* cadmium sulfide (P42/mnm, #136): DFT-r2SCAN volume 26.7 Å³ per atom [observed: CdS (F-43m): volume = 24.81 Å³/atom (diffraction)]
* ZrCoGaAl4 (P4/mmm), (100) surface, no spin: DFT-r2SCAN surface energy 1.68 J/m²
* Co6Sn2N (Fm-3m, #225): DFT-r2SCAN volume 11.7 Å³ per atom
* Na2Mg2Zr8In3N4 (P3m1, #156): DFT-PBEsol formation energy -0.97 eV per atom
* SrIr2SiAs (P4/mmm, #123): DFT-r2SCAN bulk modulus 100 GPa
* TiTaVIr3Ge2Bi (Cm, #8): DFT-r2SCAN calculated band gap 0.82 eV
* luzonite-type In3GaAs4 (P-43m): DFT-HSE06 calculated band gap 0.58 eV [observed: In0.75Ga0.25As (alloy, F-43m): band gap = 0.57 eV (12 K, band-to-band photoluminescence peak)]
* Na2ZnNiO4 (P2/m, #10): DFT-r2SCAN volume 10.0 Å³ per atom